Calculated properties

Fr2AsOCl3F2 (space group Cm, monoclinic) by r²SCAN+D3(BJ) (remark: doubtful) => hole effective mass (harmonic mean over directions) 5.763 m₀
GaIn4N5 (space group I-4m2, tetragonal) by HSE06 => electron band mass 0.08 m₀
ZnS (space group R3m, rhombohedral) by Stillinger-Weber (force field) => minimum optical phonon frequency ω_min at the Γ point (imaginary modes negative) 56.73 cm⁻¹
CuS (space group P63mc, hexagonal), +1.2% biaxial strain in the (0001) plane by PET-OMat-S (machine-learned potential) (remark: without LO-TO splitting) => top zone-centre optical mode 308 cm⁻¹; vs observed: CuS (P63/mmc): highest zone-centre phonon = 475 cm⁻¹ (film, Raman spectroscopy)
V6RhGa (space group Pm-3, cubic) by r²SCAN => electron-phonon coupling parameter 0.758, electron mean free path at room temperature 1.642 nm
Ga2Al5P4Sb3 (space group R3m) by PBE0+SOC => computed E_g^dir 0.978 eV
Na2Mg2Si2O7 (space group P-31m, trigonal) by PBEsol (remark: without LO-TO splitting) => top zone-centre optical mode 1076 cm⁻¹
CsK4H5 (space group C2/m), -1.5% biaxial strain in the (001) plane, other dimensions held by HSE06 => computed E_g^dir 3.982 eV
Nb2TiC3 (space group Immm, orthorhombic) by r²SCAN => mean atomic volume 10.9 Å³/atom
ZrMo2O8 (space group P-3m1) by vdW-DF-cx+U => mean atomic volume 16.3 Å³/atom; vs observed: ZrMo2O8 (C2/c): volume = 13.00 Å³/atom (diffraction)
HgTl2Cl2 (space group I4/mmm) by r²SCAN => enthalpy of formation -0.84 eV per atom
Ta2NbN3 (space group Amm2) by r²SCAN => mean atomic volume 10.8 Å³/atom
BaCaBeSb2 (space group Cmc21, orthorhombic), +1.6% biaxial strain in the (100) plane by r²SCAN (remark: without LO-TO splitting) => top zone-centre optical mode 348 cm⁻¹
B3As2Sb (space group Imm2, orthorhombic), -1.2% biaxial strain in the (010) plane by r²SCAN => longest B bond length in the first coordination shell 2.265 angstrom, ε_zz (z normal to the (010) plane) 0.372 %
Ca2Mg2PAsI2 (space group P2/m, monoclinic) by N12 (remark: doubtful) => one-third of the trace of the high-frequency dielectric tensor 7.388, n_∞ (orientational average) 2.718
HfIr2In (space group P4/mmm) by PBEsol => mean atomic volume 16.7 Å³/atom
Ta2ZnC (space group R-3m, rhombohedral) by r²SCAN => mean atomic volume 14.2 Å³/atom
SbPSSe2 (space group Cm, monoclinic) by rVV10 => enthalpy of formation -0.11 eV per atom
MoPt2 (space group Immm), -0.5% uniaxial strain along [100] by r²SCAN => density of states N(E) averaged over approximately E_F ± 0.2 eV 0.599 states/eV per atom, mean Fermi velocity ⟨v_F⟩ 5.417 10⁵ m/s, E_strain 0.421 meV/atom, σ (uniaxial, tension positive) -1.904 GPa
Mn2SnNi9 (space group P-3m1, trigonal) by HSE06 => mean atomic volume 12.1 Å³/atom
Cd4Zn2Se5Te (space group P3m1) by PET-OMat-S (machine-learned potential) (remark: without LO-TO splitting) => top zone-centre optical mode 208 cm⁻¹
CdZn3S4 (space group Amm2, orthorhombic) by r²SCAN => mean atomic volume 20.9 Å³/atom
Hf3S4Te2 (space group C2/m, monoclinic), +2% biaxial strain in the (100) plane by HISS (remark: doubtful) => computed VBM–CBM gap 0.30 eV
WC-type ZrS (space group P-6m2, hexagonal), +1% biaxial strain in the (10-10) plane by LDA (remark: without LO-TO splitting) => top zone-centre optical mode 335 cm⁻¹
In6GaAlAs8 (space group R3m, rhombohedral) by HISS+SOC => computed VBM–CBM gap 0.67 eV
Cs2ScGaTe4 (space group C2) by HSE06 => computed E_g^dir 2.702 eV
Pb2Sb2O7 (space group Imma, orthorhombic) by PBEsol => mean atomic volume 14.0 Å³/atom; vs observed: Pb2Sb2O7 (Fd-3m): volume = 12.78 Å³/atom (diffraction)
CsRbV2As4 (space group F-43m, cubic) by r²SCAN => enthalpy of formation -0.38 eV per atom
LuInSe2 (space group R3m, rhombohedral) by N12 => enthalpy of formation -1.10 eV per atom
MgTaCu2 (space group Fm-3m, cubic) by LDA (remark: without LO-TO splitting) => top zone-centre optical mode 310 cm⁻¹
Sc6Ru2Li3Ag (space group I4mm, tetragonal) by r²SCAN+rVV10 => enthalpy of formation -0.23 eV per atom
CaNiGa6 (space group P4/mmm), on the lattice of CaAuGa6 by PBEsol => density of states N(E) averaged over approximately E_F ± 0.2 eV 0.387 states/eV per atom